Calculated properties

compound; symmetry; system; experiment; theory; remark; result
W2CrMn; Fm-3m; -; -; rev-vdW-DF2; doubtful; "shear modulus (VRH average) 120.3 GPa; Young's modulus (Voigt–Reuss–Hill average) 319.0 GPa; elastic modulus C11 482.9 GPa; Voigt-Reuss-Hill Poisson ratio ν_VRH 0.325; polycrystalline longitudinal sound velocity 5.611 km s⁻¹; speed of sound (shear waves, polycrystal) 2.856 km s⁻¹"
C4H21NO6; #11; at 1 GPa; -; DD-r²SCANH; -; calculated band gap 8.78 eV
Sn2TiPbO6; #99; -; -; r²SCAN; -; formation enthalpy -2.03 eV per atom
Ni2AuSn2; #156; -; -; GGA-PBEsol; -; formation enthalpy -0.26 eV per atom
Hf4TiS5Se5; P3m1; +2% biaxial strain in the (0001) plane, other dimensions held; -; r²SCAN+D3(BJ); -; "energy relative to the unstrained structure 9.173 meV atom⁻¹; avg. in-plane stress (+ = tension) 3.045 GPa"
γ-TeO2; -; +2.25% shear strain between [010] and [100]; unstrained TeO2 (alpha-TeO2 (paratellurite), P41212): smallest direct gap = 3.79 eV (powder, diffuse reflectance spectroscopy); DD-r²SCANH; -; calculated min. direct gap 5.426 eV
MgZnSn2P4O16; #12; +3% biaxial strain in the (001) plane; -; HSE; -; calculated min. direct gap 4.669 eV
Fe14AlGe; #65; -; -; GGA-PBEsol; -; lowest optical-branch frequency at the BZ center (negative for an imaginary mode) 89.19 1/cm
Rb2Na2Cu2SbP; #6; -; -; HSE; -; calculated band gap 0.89 eV
Ni9AuSn2; #123; -; -; r²SCAN; doubtful; formation enthalpy -0.03 eV per atom
LaTaO4; #141; -; -; HSE; -; calculated band gap 6.10 eV
SrNi2Ga2; #70; -; -; OFR2; doubtful: it includes the strain energy of another functional's geometry; relative total energy (I4/mmm phase taken as zero) -16.09 meV atom⁻¹
TiMo3S2Se6; #156; -; -; r²SCAN+D3(BJ); -; formation enthalpy -0.90 eV per atom
NdOI; P4/nmm; on the lattice of NdOAt; -; HSE06+D3(BJ); -; max. atomic spin moment ms 2.835 Bohr magnetons
HgMg2S2Se; #156; -; -; r²SCAN; -; compression modulus 56 GPa
InAl3N3Sb; #156; -; -; r²SCAN+rVV10; -; mean atomic volume 14.9 A^3/atom